Simulation summary

We ran SevenNet-l3i5 (machine-learned potential) on W3Ti4MoSi8 (Pm) (-0.8% biaxial strain parallel to (010)) and found that its cell volume per atom is 14.4 Å^3/atom.
We ran DFT (PBE) on PdNiGeSi (Pm) and found that its cell volume per atom is 14.4 Å^3/atom.
We ran DFT-LDA on CaCdF4 (P4/mmm) and found that its cell volume per atom is 12.4 Å^3/atom.
We ran CHGNet 0.3.0 (machine-learned potential) on Ba2ScNbO6 (P4/mmm) (at 7.5 GPa) and found that its cell volume per atom is 13.9 Å^3/atom.
When In2AlN3 (P-3m1) (uniaxially strained by +2.4% along [11-20]) is calculated with MACE-MPA-0 (machine-learned potential), the cell volume per atom is 11.6 Å^3/atom.
When Cs3Bi2 (C2/c) (uniaxially strained by +0.5% along [100]) is calculated with MACE-MPA-0 (machine-learned potential), the cell volume per atom is 53.6 Å^3/atom. Experiment gives unstrained Cs3Bi2 (C2/c) a volume of 50.91 Å³/atom (293 K, diffraction).
We ran DFT (PBE) on SrGeO3 (R32) and found that its cell volume per atom is 13.2 Å^3/atom. As measured, SrGeO3 (C2/c) has a volume of 15.91 Å³/atom (293 K, diffraction).
We ran PW91 on HfTi2NbN4 (P2/m) (at 4 GPa) and found that its cell volume per atom is 10.4 Å^3/atom.
When Cu2CoMnO4 (I-4m2) (-0.5% biaxial strain parallel to (001)) is calculated with MACE-MPA-0 (machine-learned potential) (remark: doubtful: it relaxed to a cell whose proportions differ from the given one's by over 8%), the cell volume per atom is 10.6 Å^3/atom.
We ran DFT-LDA on RuNi (R-3m) (-1.6% biaxial strain parallel to (0001)) and found that its cell volume per atom is 11.5 Å^3/atom.
When Cs2TeCl6 (Fm-3m) (at 1 GPa) is calculated with r2SCAN meta-GGA, the cell volume per atom is 30.7 Å^3/atom. Experiment gives Cs2TeCl6 (Fm-3m) at ambient pressure a volume of 31.69 Å³/atom (diffraction).
We ran MACE-MPA-0 (machine-learned potential) on MnCoPdNi (Pmmm) (+0.5% biaxial strain parallel to (001)) and found that its cell volume per atom is 12.9 Å^3/atom.
We ran MACE-MPA-0 (machine-learned potential) on TaNb6N7 (R-3) and found that its cell volume per atom is 11.2 Å^3/atom.
When 4H-SiC (P63mc) (at 2.5 GPa) is calculated with r2SCAN meta-GGA, the cell volume per atom is 10.2 Å^3/atom. When SiC (R3m) at ambient pressure is measured, the volume is 10.33 Å³/atom (diffraction).
When RuBi2FeO6 (R3) is calculated with PET-OMat-S (machine-learned potential), the cell volume per atom is 13.2 Å^3/atom.
When Ti2S3Te (P3m1) (+1% biaxial strain in the (0001) plane) is calculated with PBE+D3(BJ), the cell volume per atom is 20.3 Å^3/atom.
When ordered Ge0.5Si0.5O2 (P6_3) (pressurized to 12 GPa) is calculated with DFT (PBE), the cell volume per atom is 14.1 Å^3/atom.
When Hf2SnGeO8 (Cmmm) is calculated with DFT (PBEsol), the cell volume per atom is 11.6 Å^3/atom.
When wurtzite zinc selenide (P6_3mc) (+1.5% biaxial strain parallel to (0001)) is calculated with PET-OMat-S+D3(BJ) (machine-learned potential), the cell volume per atom is 23.2 Å^3/atom. As measured, unstrained ZnSe (P63mc) has a volume of 22.39 Å³/atom (diffraction).
When Pb7SnS4Se4 (Cmmm) (-1.5% biaxial strain parallel to (100)) is calculated with PET-MAD-S 1.6 (machine-learned potential), the cell volume per atom is 27.4 Å^3/atom.
When lonsdaleite (carbon) (P6_3/mmc) (-2% biaxial strain parallel to (0001)) is calculated with SCC-DFTB (tight binding), the cell volume per atom is 5.4 Å^3/atom. Experiment gives unstrained C (P63/mmc) a volume of 5.56 Å³/atom (diffraction).
When Y2CoTiO6 (Fm-3m) is calculated with PET-OMat-S (machine-learned potential), the cell volume per atom is 11.5 Å^3/atom.
When Cu2O (Pn-3m) (-0.75% uniaxial strain along [001]) is calculated with LDA+U, the cell volume per atom is 12.3 Å^3/atom. Measurements on unstrained Cu2O (Pn-3m) find a volume of 12.96 Å³/atom (diffraction).
When CsCl-type TmCd is calculated with DFT (PBEsol), the cell volume per atom is 25.3 Å^3/atom. As measured, it has a volume of 24.21 Å³/atom (diffraction).
When KSn2Cl5 (I4/mcm) (pressurized to 4 GPa) is calculated with DFT (PBE), the cell volume per atom is 24.4 Å^3/atom.
We ran DFT (PBEsol) on TiC (P63/mmc) and found that its cell volume per atom is 11.8 Å^3/atom. Experiment gives TiC (Fm-3m) a volume of 10.13 Å³/atom (diffraction).
We ran DFT (PBEsol) on BiSb (bismuth antimonide) (F-43m) and found that its cell volume per atom is 43.1 Å^3/atom.
When Ba4Mg2In2Si3Ge (Fmm2) is calculated with PET-OMAD-S (machine-learned potential), the cell volume per atom is 29.8 Å^3/atom.
We ran SevenNet-l3i5 (machine-learned potential) on HfTiMo2Si8 (Pm) and found that its cell volume per atom is 14.6 Å^3/atom.
When willemite-II silicon nitride is calculated with SCAN, the cell volume per atom is 9.5 Å^3/atom. Experiment gives Si3N4 (P63/m) a volume of 10.39 Å³/atom (200 K, diffraction).
When ordered Si0.5Ge0.5 (Cm) is calculated with revTPSS, the cell volume per atom is 21.5 Å^3/atom.
We ran PBE+D3(BJ) on ordered Cd0.25Zn0.75O (Cm) (uniaxially strained by -1% along [100]) and found that its cell volume per atom is 13.2 Å^3/atom.